Simulation summary

[DFT-r2SCAN] SrRh4P3 in P4/mmm, no. 123: volume = 16.7 Å³/atom
[DFT-HSE06] InGa6As7 in R3m, no. 160, -1.6% biaxial strain in the (0001) plane: volume = 23.0 Å³/atom
[DFT-PBEsol] Mn4Co2PdNi in Amm2, no. 38 (remark: doubtful: the cells may differ in a second way, such as a distortion that only some of them made, so their differences needn't come from the stated change): volume = 12.3 Å³/atom
[EAM (force field)] Ti2Cu3 in I4/mmm, no. 139: volume = 14.2 Å³/atom; vs experiment: volume = 13.77 Å³/atom (diffraction)
[DFT-PBEsol] Li2O in Pnma, +1.5% uniaxial strain along [001]: volume = 7.7 Å³/atom; vs experiment: unstrained Li2O (Fm-3m): volume = 8.18 Å³/atom (diffraction)
[DFT-PBEsol] alpha-NbO2 in I41/a, -0.5% biaxial strain in the (001) plane: volume = 11.5 Å³/atom; vs experiment: unstrained NbO2 (I41/a): volume = 11.69 Å³/atom (diffraction)
[HISS] RbCl2 in I4/mmm, no. 139, +3% biaxial strain in the (110) plane: volume = 40.9 Å³/atom
[mBEEF] Rh3CuAl2 in P3m1, no. 156: volume = 13.4 Å³/atom
[DFT-PBEsol] TlInSn2Bi2 in Cm, no. 8: volume = 28.3 Å³/atom
[DFT (LDA)] Mg2La2Sb2C in I4/mmm: volume = 23.7 Å³/atom
[DFT-PBEsol] Ni4CoAl5 in P4/mmm: volume = 11.6 Å³/atom
[HSE06+D3] GeBr4 (germanium tetrabromide) in I-42m, no. 121, at 3 GPa: volume = 29.0 Å³/atom; vs experiment: GeBr4 (P21/c) at ambient pressure: volume = 34.68 Å³/atom (93 K, diffraction)